Computed values

ordered In0.2Ga0.8P (space group R3m, #160), Zn_Ga (site 2 of 4), dopant: Zn, 8.33%
functional: DFT (r2SCAN)
cell length a: 3.915 Å
c-axis length: 47.92 Å
average distance from the impurity site to the 4 nearest atoms: 2.369 Å
ΔV_atom/V_atom: -0.383 %

CrRh3 (space group P-6m2, #187), (11-20)-oriented surface, film 6.6 angstroms in thickness
functional: DFT (r2SCAN)
remark: doubtful
work function φ: 4.21 eV

Zr2CrZn (space group P4/mmm, #123), (110)-oriented surface, film 9.2 angstroms in thickness
functional: DFT-PBEsol
magnetic moment: 0.33 Bohr magnetons per atom

Sr3Cu2Fe2As4 (space group P-3m1, #164), neutral As_Fe, pure-element reservoirs, 33-atom supercell
functional: r2SCAN+rVV10
remark: doubtful: it includes the strain energy of another functional's geometry
formation energy: 0.73 eV

MgZn2N2 (space group P-3m1, #164)
functional: HSEsol
computed bandgap energy: 1.45 eV

CeY3S6 (space group P21/m, #11)
functional: hybrid DFT (HSE06)
magnetic moment: 0.10 Bohr magnetons per atom

Ti2Nb2C3 (space group C2/m, #12)
functional: DFT (r2SCAN)
cell length a: 10.19 Å
lattice parameter b: 3.117 Å
c-axis length: 5.384 Å
ρ: 6.256 g/cm³
average distance from each atom to its closest neighbor: 2.129 Å
angle between the a and c axes of the conventional cell: 99.55 degrees

SnPtGe (space group F-43m, #216), Bi_Ge, 1 out of 8
functional: DFT (r2SCAN)
cell length a: 6.326 Å
average distance from the impurity site to the 4 nearest atoms: 2.843 Å
ΔV_atom/V_atom: 2.946 %

Pt3Sn4 (space group R-3m), neutral Sn vacancy (7-fold site), 28-atom cell, Sn-rich
functional: hybrid DFT (HSE06)
remark: doubtful: it includes the strain energy of another functional's geometry
formation energy: 1.35 eV

TiPdCuIn (space group F-43m, #216)
functional: DFT (r2SCAN)
density of states within about 0.4 eV of the Fermi energy: 0.494 states/eV per atom

MgLaNiAl, slab model of the (110) surface, with a thickness of about 8 Å, orientation given in the ordered crystal's own axes
functional: WC
computed bandgap energy: 0.00 eV

HgZn3S3Se (space group R3m, #160)
functional: PET-MAD-S 1.6+D3(BJ) (machine-learned potential)
average volume per atom: 21.5 A^3/atom

CaAl2Te4, slab model of the (100) surface, ca. 12 Å thick, in the ordered crystal's own setting, outermost Te sites occupied by S
functional: MS-B86bl
computed lowest direct band-gap energy E_dir: 2.412 eV

TaVGe (space group Imma)
functional: DFT-PBEsol
Debye temperature from elastic constants: 387.2 K

Hf2MoO6 (space group C2/m, #12), vanadium-for-Hf substitution, dopant: V, 12.5%
functional: DFT-PBEsol
computed gap between the highest occupied and lowest unoccupied levels: 0.000 eV

Ti6C3O2 (space group C2/m)
functional: SCAN+rVV10
computed bandgap energy: 0.00 eV

MgCd2Zn3S6 (space group Cm, #8), Hg_Zn (site 1 of 3), 1 out of 9
functional: DD-RSH-CAM
computed maximum bandgap in the neighbourhood of the Fermi energy: 3.403 eV
computed gap between the highest occupied and lowest unoccupied levels: 3.403 eV

Na2Li2HfO4 (space group C2/m, #12), (001)-oriented surface, film 12.2 angstroms in thickness
functional: DFT-PBEsol
E_surf: 0.46 J/m²

Pb2CdTe3 (space group P-3m1), (10-10) surface, 11.6 Å film
functional: hybrid DFT (HSE06)
computed lowest direct band-gap energy E_dir: 1.283 eV

Sc6MnAs2 (space group P-62m, #189)
functional: PET-OMat-S (machine-learned potential)
average volume per atom: 20.1 A^3/atom

Zr6IrCu5 (space group Cmmm), (010) surface, 6.8 Å film
functional: DFT-PBEsol
computed bandgap energy: 0.00 eV

Ta4Rh (space group I4/m, #87), (110)-oriented surface, film 5.0 angstroms in thickness
functional: DFT (r2SCAN)
E_surf: 3.47 J/m²

La2Sb (space group P4/nmm, #129), (101)-oriented surface, film 12.3 angstroms in thickness
functional: DFT (r2SCAN)
computed bandgap energy: 0.00 eV
experiment: bulk La2Sb (I4/mmm): band gap 0 eV (a metal, no gap)

Ga2Al2PSb3 (space group Cm, #8), (010)-oriented surface, film 10.5 angstroms in thickness
functional: TASK
electron affinity χ: 3.82 eV

Fe4Co3PtNi2 (space group P4mm, #99)
functional: DFT (r2SCAN)
average volume per atom: 11.8 A^3/atom

MgZnSeTe (space group R3m, #160), neutral Vac_Zn, supercell of 28 atoms
functional: hybrid DFT (HSE06)
remark: doubtful
net spin magnetization integrated over the cell: 0.500 Bohr magnetons
largest local spin magnetic moment μ_spin: 0.179 Bohr magnetons

TiGa2F8 (space group C2/m, #12), (010)-oriented surface, film 10.3 angstroms in thickness
functional: DFT (r2SCAN)
VBM depth below vacuum: 6.89 eV

HfN (space group P63/mmc, #194), neutral Vac_N, 36-atom supercell, Hf-rich conditions
functional: DFT-PBEsol
formation energy: -0.07 eV

HfZr2TiN4 (space group P3m1, #156), neutral Vac_N (next to 2 N, 3 Ti and 3 Zr), supercell of 32 atoms
functional: hybrid DFT (HSE06)
density of states within about 0.4 eV of the Fermi energy: 0.273 states/eV per atom

Pt5SnP (space group P4/mmm, #123), Ir_Pt (11-fold site), 1 out of 20
functional: SevenNet-0 (machine-learned potential)
substitution energy E_sub: 0.27 eV

Sr2GeS4 (space group P21/m, #11), Pb_Sr (site 2 of 2), 1 out of 8
functional: DFT-PBEsol
cell length a: 6.675 Å
lattice parameter b: 6.597 Å
c-axis length: 8.150 Å
average distance from the impurity site to the 6 nearest atoms: 2.997 Å
ΔV_atom/V_atom: 0.054 %

In3CuAl3Ge2 (space group P-62m, #189)
functional: PET-OMat-S (machine-learned potential)
bulk elastic modulus: 55 GPa